Computed values

Measurements on Co2VGa (Fm-3m) find a = 5.782 Å (diffraction). According to PBE+D3, Heusler Co2VGa has an a of 5.697 Å.
In experiments on Tl2O3 (Ia-3), a = 10.543 Å (avicennite, diffraction). At the r2SCAN meta-GGA level, Tl2O3 (Ia-3) shows an a of 10.622 Å.
As measured, ThOS (P4/nmm) has a = 3.958, c = 6.747 Å (100 K, diffraction). According to HSEsol, ThOS (P4/nmm) has an a of 3.931 Å and a lattice parameter c of 6.695 Å.
When ZnCr2O4 (Fd-3m) is measured, a = 8.327 Å (spinel, X-ray diffraction). At the revTPSS level, spinel ZnCr2O4 shows an a of 8.339 Å.
Experiment gives Cs2HfF6 (P-3m1) a = 6.39, c = 5 Å (diffraction). According to revTPSS, Cs2HfF6 (P-3m1) has an a of 6.440 Å and a lattice parameter c of 5.150 Å.
As measured, ScPt (Pm-3m) has a = 3.268 Å (CsCl type). According to BLYP, B2 ScPt (Pm-3m) has an a of 3.349 Å.
Experiment gives CsAuCl3 (I4/mmm) a = 7.495, c = 10.88 Å (tetragonal distorted perovskite, powder X-ray diffraction). According to r2SCANh, tetragonal CsAuCl3 perovskite has an a of 7.492 Å and a lattice parameter c of 10.967 Å.
Experimentally, Na2WO4 (Fd-3m) has a = 9.108 Å (spinel). At the revPBE+D3 level, spinel Na2WO4 shows an a of 9.149 Å.
Experiment gives Fe3O4 (Fd-3m) a = 8.39 Å (magnetite). At the vdW-DF2 level, magnetite (Fe3O4) (Fd-3m) shows an a of 8.542 Å.
In experiments on BiCdO2Cl (P21/m), a = 7.588, b = 4.14, c = 6.059 Å (293 K, powder X-ray diffraction, on the paper's own axes). At the optB86b-vdW level, BiCdO2Cl (P21/m) shows an a of 6.088 Å, a b lattice parameter of 4.190 Å, a lattice parameter c of 7.579 Å and an angle β between lattice vectors a and c of 100.71 degrees.
As measured, KY(TeO3)2 (Pnma) has a = 13.563, b = 5.991, c = 8.56 Å (298 K, diffraction, on the paper's own axes). At the optB86b-vdW level, KY(TeO3)2 (Pnma) shows an a of 13.426 Å, a b lattice parameter of 6.055 Å and a lattice parameter c of 8.431 Å.
Experiment gives Mg4Nb2O9 (P-3c1) a = 5.171 Å (Nb2Mn4O9 type). According to revPBE, corundum-type Mg4Nb2O9 has an a of 5.243 Å and a lattice parameter c of 14.257 Å.
Experimentally, YRh (Pm-3m) has a = 3.41 Å (CsCl type, 298 K). According to DFT (PBEsol), B2 YRh has an a of 3.384 Å.
When Ti5Si3 (P63/mcm) is measured, a = 7.42, c = 5.15 Å (hexagonal, reaction product grain in brazed joint, slight oxygen content, electron diffraction). At the HSE06 hybrid DFT level, Mn5Si3-type Ti5Si3 shows an a of 7.416 Å and a lattice parameter c of 5.104 Å.
Experimentally, CsSbS2 (P21/c) has a = 7.715, c = 7.059 Å (structure determination, on the paper's own axes). According to AM05, CsSbS2 (P21/c) has an a of 7.726 Å, a b lattice parameter of 9.840 Å, a lattice parameter c of 7.162 Å and an angle β between lattice vectors a and c of 102.74 degrees.
Experimentally, Cu2CdGeS4 (Pmn21) has a = 7.702, b = 6.549, c = 6.293 Å (orthorhombic wurtzite-like, diffraction, on the paper's own axes). According to RPBE, wurtzite-stannite Cu2CdGeS4 (Pmn21) has an a of 7.868 Å, a b lattice parameter of 6.708 Å and a lattice parameter c of 6.425 Å.